First-principles data

DFT (r2SCAN) gives YAlN2 in Fdd2 a theoretical minimum direct band gap of 3.12 eV.
hybrid DFT (HSE06) predicts that IrLaO6Rb3 in C2 has a theoretical minimum direct band gap of 2.27 eV.
DFT (r2SCAN) gives La3BiO3 in Pnnm a theoretical minimum direct band gap of 0.54 eV.
hybrid DFT (HSE06) predicts that GaAl3O6 in P-1 has a theoretical minimum direct band gap of 5.95 eV, a ρ_calc of 4.27 g/cm^3 and an E_hull (compound itself excluded from the hull) of 11 meV atom⁻¹. Experiment gives GaAl3O6 (alloy, R-3c) a band gap of 7.88 eV (film, XPS energy-loss onset).
hybrid DFT (HSE06) predicts that Cu2RhSiS4 in I-42m has a theoretical minimum direct band gap of 1.16 eV, a ρ_calc of 4.36 g/cm^3 and an E_hull (compound itself excluded from the hull) of 186 meV atom⁻¹.
hybrid DFT (HSE06) gives F2O2Sn3 in C2/c a theoretical minimum direct band gap of 1.31 eV and a theoretical Eg^SOC of 1.30 eV.
hybrid DFT (HSE06) gives O2Te in I41/a a theoretical minimum direct band gap of 3.48 eV. Experimentally, O2Te (alpha-O2Te (paratellurite), P41212) has a smallest direct gap of 3.79 eV (powder, diffuse reflectance spectroscopy).
r2SCAN+rVV10 gives GaGe2Ir2PdTe3 in P21/c a theoretical minimum direct band gap of 0.65 eV.